Computed values

compound & symmetry & theory & result & experimental value \\
\hline
TaAu4 & I4/m, no. 87 & r2SCAN & volume 17 Å³ per atom & - \\
cyanochroite (K2Cu(SO4)2·6H2O) & - & r2SCAN+U+rVV10 & volume 10 Å³ per atom & volume = 10.56 Å³/atom (diffraction) \\
Ag2MgSnS4 & P-4, no. 81 & r2SCAN & volume 31 Å³ per atom & - \\
Ti3CuGa2 & Cmmm, no. 65 & r2SCAN & formation energy -0.4 eV per atom & - \\
BaBS3 & P1, no. 1 & AFQMC on cohesion (with the RPA's size correction) & cohesive energy by AFQMC 4.68 eV per atom; share of the cohesive energy that comes from correlation 33 % & - \\
perovskite KMgF3 & Pm-3m & r2SCAN & density 3.17 g/cm³; energy above competing phases -24 meV/atom; cohesive energy 4.62 eV/atom & density = 3.2 g/cm³ \\
sodium sulfocyanate (NaSCN) & Pnma, no. 62 & a fit to the RPA's screening (on r2SCAN's bands) & inverse range of the screening 1.24 Å⁻¹ & - \\
YNi3Si3 & I4/mmm, no. 139 & r2SCAN & magnetic moment 0.0 μB per atom & - \\